Calculated properties

DFT-LDA predicts that ScAgCuIn (F-43m, no. 216) has a volume of 16.7 Å³ per atom.

PET-OMat-S+D3(BJ) (machine-learned potential) predicts that Cs₃TeH (Pm-3m, no. 221) has a volume of 40.1 Å³ per atom.

DFT (PBEsol) predicts that Sn₃SiO₈ (R-3, no. 148) has a volume of 10.1 Å³ per atom.

hybrid DFT (HSE06) gives Cd₂SnGeN₄ (I-4, no. 82) a volume of 14.2 Å³ per atom.

hybrid DFT (HSE06) gives Cd₅Cu (P-3m1, no. 164) a volume of 20.3 Å³ per atom.

r²SCAN+SOC predicts that VCu (Cmmm, no. 65) has a volume of 12.5 Å³ per atom.

EAM (force field) gives Pd5Au (P4/mmm) a volume of 15.1 Å³ per atom.

MACE-MPA-0 (machine-learned potential) gives CdZnO₂ (I-42d, no. 122) a volume of 14.5 Å³ per atom.

DFT (r2SCAN) predicts that Mg₂Au₂Ga (C2/m, no. 12) has a volume of 18.8 Å³ per atom.

MACE-MPA-0 (machine-learned potential) predicts that NaLi₂O₉ (Imm2, no. 44) (remark: doubtful: it relaxed to a cell whose proportions differ from the given one's by over 8%) has a volume of 11.7 Å³ per atom.

hybrid DFT (HSE06) predicts that Sc₂PbTiO₆ (R3, no. 146) has a volume of 12.4 Å³ per atom.

mBEEF predicts that Ba₄MgS₅ (R-3m, no. 166) has a volume of 29.9 Å³ per atom.

MACE-MPA-0 (machine-learned potential) gives La₂IrGaSb (P4/mmm, no. 123) a volume of 29.8 Å³ per atom.

r²SCAN-L predicts that CsKPdBr₄ (I-4m2, no. 119) has a volume of 38.4 Å³ per atom.

hybrid DFT (HSE06) predicts that Ag₂Ga₂SeTe₃ (C2, no. 5) has a volume of 29.4 Å³ per atom.

Measurements on unstrained CuAlS2 (I-42d) find a volume of 18.57 Å³/atom (diffraction). DFT (r2SCAN) gives chalcopyrite CuAlS2 (I-42d) (+3% biaxial strain in the (110) plane) a volume of 19.1 Å³ per atom.

MACE-MPA-0 (machine-learned potential) predicts that BaYB₂O₆ (R-3, no. 148) has a volume of 14.9 Å³ per atom.

DFT (PBEsol) gives NaGaAs (C2/m) (at 3 GPa) a volume of 21.4 Å³ per atom.

PET-MAD-S 1.6 (machine-learned potential) gives CdZn4S4Se (R3m) a volume of 21.2 Å³ per atom.

DFT (r2SCAN) gives LaPtIrGe2 (I-4m2) a volume of 18.9 Å³ per atom.

HISS gives LaAuAs (P6₃/mmc, no. 194) a volume of 23.7 Å³ per atom.

HISS predicts that Cd₂HgS₂Te (Imm2, no. 44) has a volume of 28.0 Å³ per atom.

HSE06+D3 gives oxygen (Cmcm, no. 63) (under 1.5 GPa pressure) a volume of 11.2 Å³ per atom.

DFT (PBEsol) gives Ba₂SeH₂ (P-3m1, no. 164) (under 8 GPa pressure) a volume of 22.1 Å³ per atom.